Simulation summary

compound	space group	case	functional	remark	result	experimental value
NiO	R-3m, #166	-	PBEsol	-	conduction-band effective mass 0.91 m0	-
Hf2Zr3Se10	C2/m, #12	uniaxial strain ∥ [010]: +1.5%, transverse dimensions constant	PBE	-	strain-induced change in total energy 2.343 meV/atom; uniaxial stress σ (positive in tension) 2.286 GPa	-
AgTaO3	R-3c, #167	-	PBEsol	-	mean clamped-ion dielectric constant 6.995; orientationally averaged refractive index in the long-wavelength limit 2.645	-
HfTiS2Se2	-	2D slab, under an in-plane biaxial strain of -0.8%	revTPSS	-	ionization potential 5.59 eV	-
Mn3GaN	Pm-3m	no spin	PBEsol	doubtful: it includes the strain energy of another functional's geometry	energy referenced to the solution from a ferromagnetic initial guess 101.9 meV per Mn atom	-
Sr2ZrFeO6	Fm-3m, #225	uniaxial strain ∥ [110]: -1.6%	MACE-MPA-0 (machine-learned potential)	-	atomic volume 13.1 Å³/atom	-
MoPt2	Immm, #71	biaxially strained by +1.2% in the (001) plane	PBE	-	lattice constant a 2.813 Å; cell parameter along the b axis 4.021 Å; unit-cell edge length c 8.293 Å; calculated density 17.21 g/cc; average nearest-neighbour interatomic distance 2.741 Å; shortest Pt–neighbor distance in the first coordination shell 2.717 Å	MoPt2 (Immm): a = 2.765, b = 3.938, c = 8.296 Å (diffraction, on the paper's own axes)
Pb2ZrSnO6	Pmm2, #25	biaxially strained by +1% in the (001) plane	optB88-vdW	-	theoretical direct band gap 2.185 eV	-
S	P3121	-	PBEsol	-	atomic volume 24.8 Å³/atom	S (Fddd): volume 25.52 Å³/atom (diffraction)
ZrTaC2	R-3m, #166	-	PBE	-	DOS near EF (about ±0.2 eV) 0.288 states/eV per atom; average Fermi velocity 7.187 10⁵ m/s; orientationally averaged unscreened plasma frequency 6.027 eV; basal-plane Drude plasma energy ħω_p 5.887 eV; c-axis Drude plasma frequency 6.297 eV; bulk resistivity × MFP, directional mean 10.38 10⁻¹⁶ Ω m²	-
TiNbO4	I-4m2, #119	uniaxial strain ∥ [110]: -1.6%	MACE-MPA-0 (machine-learned potential)	-	strain-induced change in total energy 1.388 meV/atom; uniaxial stress σ (positive in tension) -2.215 GPa	-
BiTaC2	R3m, #160	-	r2SCAN+rVV10+SOC	doubtful: it includes the strain energy of another functional's geometry	formation enthalpy 0.67 eV per atom	-
SnGeS3Se	Ima2	+3% biaxial strain in the (001) plane	PBEsol	-	atomic volume 23.1 Å³/atom	-
Zr2Rh	I4/mcm	-	r²SCAN	-	DOS near EF (about ±0.2 eV) 1.289 states/eV per atom	-
Sn6Pb2SSe5Te2	Pm	-	PET-OMat-S (machine-learned potential)	-	B0 19 GPa	-
SrVN2	P4/nmm, #129	at p = 20 GPa	revTPSS	-	atomic volume 12.2 Å³/atom	-
In5GaAs6	Pm, #6	biaxially strained by +1.5% in the (010) plane	PET-OMAD-S (machine-learned potential)	-	strain-induced change in total energy 4.066 meV/atom; mean in-plane stress σ∥ (positive = tensile) 1.552 GPa	-
Au	Fm-3m	-1.6% uniaxial strain along [001]	PBE	-	DOS near EF (about ±0.2 eV) 0.292 states/eV per atom; average Fermi velocity 13.29 10⁵ m/s; strain-induced change in total energy 0.576 meV/atom; uniaxial stress σ (positive in tension) -0.575 GPa	-
CdZnMo2O8	P2, #3	biaxially strained by +0.8% in the (100) plane	PBE	-	theoretical energy gap 2.27 eV	-
GeZrO4	P4/mmm, #123	-	SevenNet-l3i5 (machine-learned potential)	-	formation enthalpy -2.09 eV per atom	-
YFe3	R-3m	+1.6% biaxial strain in the (0001) plane	PBE	-	DOS near EF (about ±0.4 eV) 0.998 states/eV per atom; spin polarization near the Fermi level -23.41 %; largest local magnetic moment (spin contribution) 2.274 Bohr magnetons; strain-induced change in total energy 3.736 meV/atom; mean in-plane stress σ∥ (positive = tensile) 2.419 GPa	unstrained YFe3 (R-3m): ordered moment 1.77 μB (polycrystal, for Fe, 2 K, mean over Fe sites)
Ag3Cu3Sn2	Pmm2	-2% biaxial strain in the (001) plane	PET-OMAD-S (machine-learned potential)	-	strain-induced change in total energy 5.575 meV/atom; mean in-plane stress σ∥ (positive = tensile) -3.060 GPa	-
WMo	R-3m, #166	-	PET-MAD-S 1.6 (machine-learned potential)	-	formation enthalpy 0.48 eV per atom	-
TiGeO4	P-42_1m, #113	biaxially strained by -1.5% in the (001) plane	CHGNet 0.3.0+D3(BJ) (machine-learned potential)	-	strain-induced change in total energy 4.390 meV/atom; mean in-plane stress σ∥ (positive = tensile) -4.906 GPa	-